Simulation summary

## tetragonal CaFe2Al3 [P4/mmm, no. 123], constrained to the CaRu2Al3 lattice
TM results
magnetization M: 0.60 μB per atom

## cubic TiPtSi [F-43m, no. 216], pressure: 4 GPa
WC results
theoretical Eg: 0.94 eV

## CsLiAuBi [Ama2]
r2SCAN meta-GGA results
remark: doubtful
hole effective mass (harmonic mean over directions): 0.156 mₑ

## Sn3S5Se [P31m], +1.5% biaxial strain in the (0001) plane
r2SCAN+D3(BJ) results
minimum optical phonon frequency ω_min at the Γ point (imaginary modes negative): 70.65 cm-1

## cubic Ti3SiC [Pm-3m, no. 221], constrained to the Ti3GaC lattice
rSCAN results
theoretical Eg: 0.00 eV

## monoclinic Cd3PClI2 [Pm, no. 6]
rSCAN results
remark: doubtful: it includes the strain energy of another functional's geometry
ΔHf: -0.70 eV atom⁻¹

## tetragonal HfIr2Ga [I4/mmm, no. 139], ε_biax = -1.6% in the (001) plane
PET-OMat-S (machine-learned potential) results
volume: 15.6 Å³ per atom

## hexagonal AlB2 [P6/mmm, no. 191]
DFT-LDA results
minimum optical phonon frequency ω_min at the Γ point (imaginary modes negative): 299.4 cm-1

## InAl2GaN2Sb2 [Pm]
HSE06 hybrid DFT results
remark: without LO-TO splitting
highest-frequency Γ mode without LO–TO splitting: 738 cm-1

## monoclinic La2Al2Se3S [Pm, no. 6]
GGA-PBEsol results
remark: doubtful
static relative permittivity: 32.7

## orthorhombic YGa2 [Cmcm, no. 63]
GGA-PBEsol results
volume: 20.6 Å³ per atom
observed: YGa2 (P6/mmm): volume = 21.05 Å³/atom (diffraction)

## rhombohedral In5N3P2 [R-3m, no. 166]
PET-OMat-S (machine-learned potential) results
remark: without LO-TO splitting
highest-frequency Γ mode without LO–TO splitting: 424 cm-1